DFT results

PET-OMAD-S (machine-learned potential) predicts that Al3BN4 [P-43m] has a volume of 9.2 Å³ per atom.
PBEsol gives Sn2O [P-3m1] a volume of 18.9 Å³ per atom.
PBEsol predicts that SrRh2 [Fd-3m] has a volume of 18.5 Å³ per atom.
As measured, unstrained Hf (P63/mmc) has a volume of 22.35 Å³/atom (diffraction). AM05 predicts that hcp Hf (-1% equibiaxial strain in (0001)) has a volume of 21.3 Å³ per atom.